Calculated properties

Task: estimate the r2SCAN+rVV10 result for Cs$_{3}$GeTe$_{3}$ (C2/c).
Answer: volume per atom 43.5 Å^3/atom
When it is measured, the volume is 43.44 Å³/atom (diffraction).

Q: What does DFT-HSE06 give for Ca$_{7}$CdZr$_{12}$O$_{32}$ (Cm)?
A: The calculated band gap is 5.38 eV.

Task: estimate the DFT-PBEsol result for La4Ti3O12 (R-3).
Answer: ρ$_{calc}$ 6.46 g/cm3 and ΔE vs. competing phases 10 meV atom⁻¹

Q: What does the study of a defect (r2SCAN, along one configuration coordinate) give for Co$_{Si}$ in BeZnSi$_{2}$As$_{4}$ (I$\bar{4}$)?
A: The defect luminescence FWHM at 300 K is 0.24 eV and the Huang–Rhys parameter S of the defect center is 5.5.

Task: estimate the r2SCAN+rVV10 result for Na$_{7}$Al$_{2}$Sb$_{5}$(001) surface (P2$_{1}$/m).
Answer: surface energy γ 0.51 J/m^2

Q: What does r2SCAN+rVV10 give for HfRh$_{3}$C(110) surface (Pm$\bar{3}$m)?
A: The surface energy γ is 1.71 J/m^2.

Task: estimate the DFT-r2SCAN result for D022-TiGa$_{3}$(112) surface.
Answer: non-dissociative CO$_{2}$ adsorption energy with the r2SCAN functional -0.47 eV

Q: What does DFT-r2SCAN give for Rh?
A: The ρ$_{calc}$ is 12.46 g/cm3, the cohesion energy is 5.44 eV per atom and the DOS at the Fermi level is 1.244 per eV per atom.
When Rh (Fm-3m) is measured, the density is 12.41 g/cm³ (ccp, 293 K) and the cohesive energy is 5.98 eV per atom (heat of sublimation).